{"compound": "Cd2STe", "space_group": "R3m, #160", "method": "r2SCAN meta-GGA", "calculated band gap [eV]": 0.5}
{"compound": "Sr2ZrTiO6", "space_group": "I4/m", "system": "at 2 GPa", "method": "r2SCANh", "calculated band gap [eV]": 3.9}
{"compound": "GeBrI", "system": "2D form", "method": "PW91+SOC", "calculated band gap [eV]": 2.2}
{"compound": "Na2Si2O5", "space_group": "Ccc2", "method": "HSE06@PBE", "calculated band gap [eV]": 6.3}
{"compound": "LiO4Br", "system": "2D form, on the lattice of LiO4I", "method": "PBE0@PBE", "calculated band gap [eV]": 6.4}
{"compound": "InTe", "system": "2D form", "method": "HSE06@PBE", "calculated band gap [eV]": 1.6}
{"compound": "HfZr2GeO8", "space_group": "Amm2, #38", "method": "HSEsol", "calculated band gap [eV]": 4.2}
{"compound": "rutile-type VF2", "system": "+0.5% biaxial strain in the (001) plane", "method": "r2SCAN0", "calculated band gap [eV]": 4.3}
{"compound": "Ru4GeSi3", "space_group": "R3, #146", "system": "+4.5% uniaxial strain along [0001], other dimensions held", "method": "SCAN", "calculated band gap [eV]": 0.2}
{"compound": "ZrNbO4", "space_group": "P-4m2, #115", "method": "MS2", "calculated band gap [eV]": 0.0}
{"compound": "PbLa2TiO6", "space_group": "R-3", "method": "HSE06 hybrid DFT", "calculated band gap [eV]": 3.1}
{"compound": "marcasite-type RuSb2", "method": "HSE06 hybrid DFT", "calculated band gap [eV]": 0.6, "measured": "band gap 0.29 eV (marcasite, single crystal, electrical resistivity)"}
{"compound": "Hf2IrAgSn2", "space_group": "R3m, #160", "method": "DFT-LDA", "calculated band gap [eV]": 0.8}
{"compound": "BaSrHfTiO6", "space_group": "Pmmm, #47", "system": "+1% biaxial strain in the (100) plane", "method": "HSE03", "calculated band gap [eV]": 3.6}
{"compound": "2H-PbI2", "space_group": "P-3m1, #164", "method": "GW (G₀W₀@PBE)", "calculated band gap [eV]": 3.1, "measured": "band gap 2.4 eV (approximate)"}
{"compound": "GaAl2B3N6", "space_group": "Amm2, #38", "system": "at 2 GPa", "method": "DFT-LDA", "calculated band gap [eV]": 1.7}
{"compound": "SnSi3Ge4", "space_group": "I-42m, #121", "method": "HSE03", "calculated band gap [eV]": 0.9}
{"compound": "B1 CaTe", "method": "WC", "calculated band gap [eV]": 1.4, "measured": "optical gap 4.1 eV"}
{"compound": "CsLuC2O6", "space_group": "C2/c", "system": "at 10 GPa", "method": "PBE+D3(BJ)", "calculated band gap [eV]": 4.6}
{"compound": "AlB7P8", "space_group": "Pmm2", "method": "DFT-LDA", "calculated band gap [eV]": 0.2}
{"compound": "Pb2AlNbO6", "space_group": "Pmm2, #25", "system": "-1.5% biaxial strain in the (001) plane", "method": "HSE06@PBE", "calculated band gap [eV]": 3.1}
{"compound": "Hf2SnSiO8", "space_group": "Pm, #6", "method": "DFT (PBE)", "calculated band gap [eV]": 2.9}
{"compound": "SnPbSi4Ge6", "space_group": "Pm, #6", "system": "-4.5% biaxial strain in the (010) plane, other dimensions held", "method": "RPBE+SOC", "calculated band gap [eV]": 0.0}
{"compound": "BaMnS3", "space_group": "P63/mmc", "system": "spins alternating (0001) planes", "method": "HSE06 hybrid DFT", "calculated band gap [eV]": 0.9}